crystal & space group & case & theory & result & measured \\
\hline
Sn₄SiGe₅ & Cm, no. 8 & - & r2SCAN & N(E) within ~0.4 eV of EF 0.060 states/eV per atom & - \\
InCdTiCl₆ & P312, no. 149 & (11-20) surface plane, 13.2 Å slab & HSE06 & surface energy γ 0.11 J m⁻² & - \\
KCNSe & Pbcm, no. 57 & (010) surface plane, 16.7 Å slab & PBEsol & ionization energy 5.56 eV & - \\
Ir2Ni & Immm & - & rev-vdW-DF2 & N(E) within ~0.2 eV of EF 1.128 states/eV per atom; average electron speed at the Fermi level 3.594 10⁵ m/s & - \\
La₆InSn₂ & P-62m, no. 189 & (10-10) surface plane, 15.0 Å slab & PET-OMat-S (machine-learned potential) & surface energy γ 0.69 J m⁻² & - \\
alpha-copper(I) tetrabromoaluminate & - & (101) surface plane, 10.0 Å slab & HSE06 & surface energy γ 0.04 J m⁻² & - \\
rutile VO2 & P42/mnm & - & HISS & N(E) within ~0.4 eV of EF 0.000 states/eV per atom; largest single-site spin moment (m_max) 0.872 Bohr magnetons & - \\
Fe₅Co₄Si₃ & Imm2, no. 44 & - & r2SCAN & Poisson's ratio (Hill) 0.280; isotropic aggregate VP 7.276 km/s; shear sound speed (polycrystalline) 4.023 km/s; θD from elastic constants 603.6 K & - \\
V2AlC MAX phase & P63/mmc & Ta substituting for V, 1 in 16 & PBEsol & substitutional energy 0.24 eV & - \\
Ti₂Co₃Ir₂Pt & C2/m, no. 12 & - & HSE06 & θD from elastic constants 493.8 K & - \\
Ba₂Ag₃Se₂S₂ & I4/mmm, no. 139 & (100) surface plane, 4.8 Å slab & HSE06 & calculated band gap 0.00 eV & - \\
ScNiSn & F-43m, no. 216 & (110) surface plane, 6.5 Å slab & PBEsol & calculated band gap 0.00 eV & - \\
WPbO4 & P213 & V substituting for W, 1 in 4 & r2SCAN & calculated largest eigenvalue gap in the neighborhood of the Fermi level 3.845 eV; calculated gap between the highest occupied and lowest unoccupied levels 0.000 eV & undoped WPbO4 (I41/a): band gap = 4.7 eV (thermoluminescence and photocurrent) \\
Hf₃P & Cmcm, no. 63 & neutral vacant Hf site (10-fold site), 24-atom host supercell, Hf-rich regime & PET-OMat-S (machine-learned potential) & energy of formation 2.65 eV & - \\
TaNb₂Ge₆ & C222, no. 21 & (001) surface plane, 6.7 Å slab & r2SCAN & WF 4.31 eV & - \\
MgNi3 & C2/m & - & PBEsol & N(E) within ~0.4 eV of EF 1.151 states/eV per atom; spin polarization around the Fermi energy -3.50 %; largest single-site spin moment (m_max) 0.062 Bohr magnetons & - \\